Task: estimate the hybrid DFT (HSE06) result for Ga₂GeSiO₇ in Cm, #8.
Answer: calculated lowest direct bandgap 4.751 eV

Q: What does PBE+D3(BJ)-ATM give for GaN?
A: The cell volume per atom is 11.6 Å3/atom.
In experiments on it, the volume is 11.52 Å³/atom (diffraction).

Task: estimate the DFT-PBEsol result for MnVP in P4/nmm, #129 (+3% biaxial strain parallel to (110), zero out-of-plane strain) (remark: doubtful).
Answer: net magnetization 0.36 μ_B/atom

Task: estimate the PBE+D3(BJ) result for NiSbTe4 in P2/m.
Answer: minimum first-shell distance around Ni 2.629 Å and distance from Ni to its farthest first-shell neighbor 2.644 Å

Q: What does vdW-DF-C09 give for Ga₅As₄Sb in R3m, #160?
A: The calculated VBM–CBM gap is 0.00 eV.

Q: What does DFT-PBEsol give for Nb₅HfN₆ in Cmmm, #65?
A: The mean density of states in a window of roughly ±0.4 eV centred on E_F is 0.443 states/eV per atom.

Task: estimate the rev-vdW-DF2 result for Ge4SSe2Te in Pm (-2.25% uniaxial strain along [010], other dimensions held) (remark: doubtful: the gap is so narrow that the bands may be inverted).
Answer: harmonic mean of the directional hole effective masses 0.300 m0

Q: What does DFT (LDA) give for Ti₃Hg in Pm3̄m, #221?
A: The min. optical phonon freq. at Γ (imag. as negative) is 145.9 1/cm.